DFT results

r2SCAN+rVV10 predicts that monoclinic YPd<sub>3</sub>Bi<sub>3</sub> [#12] has a formation energy of -0.4 eV/atom.
r2SCAN+rVV10 predicts that rhombohedral Bi<sub>4</sub>OTe<sub>3</sub>IF<sub>3</sub> [#166] has a V/N of 27 Å³ per atom.
r2SCAN+rVV10 predicts that monoclinic BiSb<sub>2</sub>Se<sub>5</sub> [#13] has a V/N of 28 Å³ per atom.
r2SCAN predicts that Sc2MoFe3 [R-3m] has a formation energy of -0.1 eV/atom.
r2SCAN predicts that AgAlGe2As4 [I-4] has a density of 5.12 g/cm³ and an E<sub>coh</sub> of 3.34 eV/atom.
r2SCAN gives trigonal BaSr<sub>2</sub>Be<sub>6</sub>As<sub>6</sub> [#162] a density of 4.59 g/cm³ and an E<sub>coh</sub> of 3.74 eV/atom.
r2SCAN predicts that tetragonal Y<sub>7</sub>Zn<sub>2</sub>H<sub>10</sub> [#139] has a reaction energy for H<sub>2</sub> evolution of 2.38 eV per molecule and a relative mass loss Δm/m<sub>0</sub> for the first H<sub>2</sub> release step of 1.32 %.
r2SCAN+U gives monoclinic CuFeO<sub>2</sub> [#7] a bulk elastic modulus of 28 GPa. Measurements on CuFeO2 (3-layer polytype, R-3m) find a bulk modulus of 156 GPa (powder, high-pressure XRD to 10 GPa).
r2SCAN+U gives trigonal CoFeIn<sub>2</sub>O<sub>6</sub> [#156] a shear modulus μ of 75 GPa and a Young's modulus of 198 GPa.
r2SCAN+U predicts that monoclinic Ni<sub>2</sub>O(AsO<sub>4</sub>) [#15] has a shear modulus μ of 63 GPa and a Young's modulus of 159 GPa.
r2SCAN gives Ni3Pd11Sb2 [C2/m] (remark: the magnetic order is undecided) a net magnetization of 0.2 Bohr magnetons per atom.
r2SCAN+rVV10 predicts that the (213) surface of tetragonal MgGeBi<sub>2</sub> [#122] has a surface energy σ of 0.5 J/m^2.
r2SCAN gives KTi2BiTe [I4mm] a net magnetization of 0.0 Bohr magnetons per atom.
r2SCAN gives orthorhombic Ni<sub>3</sub>O<sub>4</sub> [#65] a net magnetization of 0.0 Bohr magnetons per atom.
r2SCAN+U+rVV10 predicts that triclinic CsBaYAl<sub>2</sub>V<sub>8</sub>Si<sub>14</sub>O<sub>46</sub> [#1] has a calculated band gap of 0.6 eV.
r2SCAN+rVV10 gives monoclinic Zn<sub>2</sub>In<sub>2</sub>Se<sub>5</sub> [#5] a net magnetization of 0.0 Bohr magnetons per atom.